Calculated properties

r²SCAN+rVV10 run on Ca4NAsTe (Cmcm) finished: atomic volume = 24 Å³/atom
HSE06 run on AgCu2Sn (Amm2) finished: atomic volume = 16 Å³/atom
r²SCAN run on Sc4InN5 (Immm) finished: atomic volume = 12 Å³/atom
PET-MAD-S 1.6 (machine-learned potential) run on GaAl2As3 (I-4m2) finished: atomic volume = 23 Å³/atom
r²SCAN run on TaNbAsP3 (Cm) finished: atomic volume = 17 Å³/atom
PBEsol run on MgPd2Sb (Fm-3m) finished: atomic volume = 17 Å³/atom
HSEsol+SOC run on BaCu2Sn2 (C2/m) finished: atomic volume = 24 Å³/atom
PET-MAD-S 1.6 (machine-learned potential) run on Nb3Rh (Pm-3n) finished: atomic volume = 17 Å³/atom; vs observed: volume 16.73 Å³/atom (diffraction)
PBEsol run on Mn7S3Te4 (Imm2) (remark: not the ground state) finished: atomic volume = 25 Å³/atom
r²SCAN run on ZrSiC2 (P3m1), at 7.5 GPa finished: atomic volume = 13 Å³/atom
r²SCAN run on InLa2 (I4/mmm) finished: atomic volume = 31 Å³/atom
HSE12 run on Ag3SbO4 (P-43n), -1% [110] uniaxial strain finished: atomic volume = 16 Å³/atom
r²SCAN+rVV10+SOC run on FrCsAgAlCl6 (F-43m) finished: atomic volume = 26 Å³/atom
HSE06 run on TaVNbRu (P4mm) finished: atomic volume = 16 Å³/atom
SevenNet-0 (machine-learned potential) run on PbZrO3 (Cm) finished: atomic volume = 15 Å³/atom; vs observed: PbZrO3 (Pbam): volume 14.25 Å³/atom (300 K, diffraction)
LDA run on W2CoRu5 (I4/mmm) finished: atomic volume = 13 Å³/atom
vdW-DF-cx run on Hf5Pd3 (P4/mmm) finished: atomic volume = 19 Å³/atom
PET-OMAD-S (machine-learned potential) run on Zr6Si2Al (P-62m) finished: atomic volume = 20 Å³/atom
HSE06 run on Ru5Ni (P-6m2), +2.4% [1-100] uniaxial strain finished: atomic volume = 13 Å³/atom
PBEsol run on GaSc2AlN4 (Pmmm) finished: atomic volume = 10 Å³/atom
r²SCAN run on Cs2LiInCl6 (Fm-3m) finished: atomic volume = 28 Å³/atom; vs observed: Cs2LiInCl6 (R-3m): volume 28.02 Å³/atom (diffraction)
PBE0 run on CsTlLi2Sn2S4 (Cm) (remark: doubtful: it relaxed to a cell whose proportions differ from the given one's by over 8%) finished: atomic volume = 29 Å³/atom
r²SCAN+rVV10 run on CuCdZnO3 (P-3m1) finished: atomic volume = 11 Å³/atom
GFN1-xTB (tight binding) run on zinc-blende BN, +0.8% biaxial strain parallel to (110) finished: atomic volume = 6 Å³/atom; vs observed: unstrained BN (F-43m): volume 5.91 Å³/atom (diffraction)
HSE12s run on MoVC (I-42d) finished: atomic volume = 12 Å³/atom
BEEF-vdW run on CH5NO2 (Pc), at p = 4 GPa finished: atomic volume = 8 Å³/atom
TM run on PtCu2 (Fm-3m) finished: atomic volume = 15 Å³/atom
HSE12 run on Y4Ga2O (I4/mmm) finished: atomic volume = 23 Å³/atom
PBEsol run on KAuF6 (R-3) finished: atomic volume = 15 Å³/atom; vs observed: KAuF6 (R-3m): volume 14.83 Å³/atom (diffraction)
PET-MAD-S 1.6 (machine-learned potential) run on RbC (P-62m) finished: atomic volume = 27 Å³/atom
HSE06 run on Pd3InCu2 (P-3m1) finished: atomic volume = 15 Å³/atom
TPSS run on NaLiS (P42/mmc) finished: atomic volume = 20 Å³/atom